intermetallic MoRh (P4/mmm) | SevenNet-l3i5 (machine-learned potential) | volume: 15.0 Å3/atom
scandium hafnium zirconium nitride Sc2HfZrN4 (P4/mmm), 2/2 superlattice | r2SCAN-L | near-Fermi-level density of states (DOS, window half-width ≈ 0.4 eV): 0.224 states/eV per atom
copper indium telluride CuInTe2 (Pmn2_1) | optB88-vdW | theoretical band-gap energy: 0.00 eV; vs measured: CuInTe2 (I-42d): band gap = 0.95 eV
Ta2AsP (Imm2), 1/1 superlattice | r²SCAN | avg. distance from As to its 6 NNs: 2.605 Å